Simulation summary

Compound, Space group, System, expt., Theory, Remark, Result
Cd2SbCl, R3m, -, -, PBE+D3(BJ), -, bulk modulus B_0 26 GPa
HfMoO₅, #107, -, -, r2SCAN+rVV10, doubtful: it includes the strain energy of another functional's geometry, ΔE_f -2.67 eV atom⁻¹
Ni₂Al, #164, +1.5% axial strain in the [112̄0] direction, -, EAM (force field), -, atomic volume 10.9 Å^3/atom
Si₃CGe₂, #8, under biaxial strain of +1% in the (010) plane, -, DFT (PBEsol), -, atomic volume 17.3 Å^3/atom
CoPd, #156, under biaxial strain of +2% in the (112̄0) plane, -, DFT (PBE), -, a-axis length 2.708 angstrom; c 17.52 angstrom; crystallographic density D_x 10.05 g/cm^3; average nearest-neighbor distance 2.568 angstrom; minimum distance from Co to its nearest neighbors 2.450 angstrom; first-shell Co bond distance (max.) 2.718 angstrom
HfGe2N4, Pm, -, -, DFT (PBE), doubtful, average Hf-site bond length (4 nearest neighbors) 2.018 angstrom
TiSnN2, R-3m, at 7.5 GPa, -, WC, -, DOS near E_F (about ±0.2 eV) 0.175 states/eV per atom; mean magnitude of the group velocity on the Fermi surface 2.878 10⁵ m/s
AgCuHgI₄, #16, -, -, SevenNet-l3i5 (machine-learned potential), -, lowest Γ-point phonon frequency excluding acoustic modes (imaginary reported as negative) 27.12 cm-1
Sr₄AgCuO₈, #12, under biaxial strain of -3% in the (001) plane, -, DFT (PBE), -, "E_strained − E_unstrained 17.15 meV/atom; average in-plane normal stress (+ tensile, − compressive) -6.808 GPa"
Ti₅Ge₃, #193, "(0001) biaxial strain, ε_∥ = +2%, ε_⊥ = 0", -, DFT (PBEsol), -, average nearest-neighbor distance 2.604 angstrom; minimum distance from Ge to its nearest neighbors 2.613 angstrom; first-shell Ge bond distance (max.) 3.087 angstrom
FeCoB2, I-4m2, "-2.25% biaxial strain in the (001) plane, other dimensions held", -, MACE-MPA-0 (machine-learned potential), -, "E_strained − E_unstrained 13.88 meV/atom; average in-plane normal stress (+ tensile, − compressive) -13.23 GPa"
ordered Hg₀.₅Zn₀.₅Se₀.₅Te₀.₅, #3, under biaxial strain of +1.5% in the (001) plane, -, DFT (PBEsol), -, "E_strained − E_unstrained 2.165 meV/atom; average in-plane normal stress (+ tensile, − compressive) 0.895 GPa"
Si₂CGe, #115, under biaxial strain of +1% in the (001) plane, -, DFT (PBE), -, a-axis length 3.492 angstrom; c 5.110 angstrom; crystallographic density D_x 3.753 g/cm^3; average nearest-neighbor distance 2.094 angstrom; minimum distance from Si to its nearest neighbors 2.012 angstrom; first-shell Si bond distance (max.) 2.012 angstrom
La5YO9, P3m1, -, -, PBE0@PBE, -, computed band-gap energy 6.56 eV
ordered NaTa₀.₅Nb₀.₅O₃, #146, under biaxial strain of +3% in the (0001) plane, -, SevenNet-0+D3(BJ) (machine-learned potential), -, atomic volume 12.5 Å^3/atom
goethite (HFeO₂), #62, ferromagnetic (010) sheets with alternating magnetization, "HFeO2 (Pnma): ordered moment = 3.8 μB (powder, for Fe, quoted from Bocquet and Kennedy)", DFT (PBE), -, maximum atom-resolved spin moment 3.665 μB; energy relative to the ferromagnetically initialized state -430.8 meV per Fe atom